Within DFT-PBE, 10H-carborundum [P3m1] is found to have a net moment of 0.00 μB per atom.

manganese monotelluride (MnTe) [P4₂22] was studied in r2SCAN+rVV10, where its net moment equals 0.00 μB per atom.

Within DFT (r2SCAN), cobaltous chromate (CoCrO₄) [Cmcm] is found to have a net moment of 0.00 μB per atom.

Cs₇Tl₂Bi₃Sb₆ [R3m] was studied in r2SCAN+rVV10, where its net moment equals 0.00 μB per atom.

γ-zirconium monohydride [P4₂/mmc] was studied in DFT (r2SCAN), where its net moment equals 0.00 μB per atom.

aurous iodide (AuI) [P4₂/ncm] was studied in r2SCAN+D3, where its net moment equals 0.00 μB per atom.

Within r2SCAN+rVV10, Ca₂RuO₃Cl [Pmc2₁] (remark: the magnetic order is undecided) is found to have a net moment of 0.14 μB per atom.

Within DFT (r2SCAN), Ni₂Al [I4/mmm] (remark: the magnetic order is undecided) is found to have a net moment of 0.00 μB per atom.

Within DFT (r2SCAN), Ba₈YNi [P-3m1] is found to have a net moment of 0.02 μB per atom.

lithium metaantimonate (LiSbO₃) [R-3] was studied in DFT-PBE, where its net moment equals 0.00 μB per atom.

Within r2SCAN+D3, elemental selenium (Se) [P3₁21] is found to have a net moment of 0.00 μB per atom.

Cs7Au5O2 [Immm] was studied in DFT-PBE, where its net moment equals 0.00 μB per atom.

As measured, CrNiAs (P-62m) has a saturation moment per atom of 0.3713 μB (powder, 4.2 K, SQUID magnetometry). Within DFT (r2SCAN), half-Heusler CrNiAs is found to have a net moment of 1.02 μB per atom.

LiLa₂Zn₂ [P4/mbm] was studied in DFT (r2SCAN), where its net moment equals 0.00 μB per atom.

KTaS₅ [P2₁] was studied in r2SCAN+rVV10, where its net moment equals 0.00 μB per atom.

Within DFT (r2SCAN), TiVO₃ [R-3] is found to have a net moment of 0.00 μB per atom.

AgPbTe₂ [Fd-3m] was studied in r2SCAN+rVV10, where its net moment equals 0.00 μB per atom.

Within vdW-DF-cx, Ag₂CuNbSe₄ [P-42m] is found to have a net moment of 0.00 μB per atom.

Li₄PbS₃ [R-3m] was studied in DFT (r2SCAN), where its net moment equals 0.00 μB per atom.

Within hybrid DFT (HSE06), Lu₂NbO₅F [P2/c] is found to have a net moment of 0.00 μB per atom.

Within r2SCAN+U, ZnFe₃O₄ [C2/c] is found to have a net moment of 0.00 μB per atom.

AcAsOSe₂ [P2₁/m] was studied in DFT (r2SCAN), where its net moment equals 0.00 μB per atom.

Cs₂Mn₂VS₄ [Ibam] was studied in r2SCAN+rVV10, where its net moment equals 0.00 μB per atom.

Cr3RhN [P-4m2] was studied in DFT-PBEsol, where its net moment equals 0.03 μB per atom.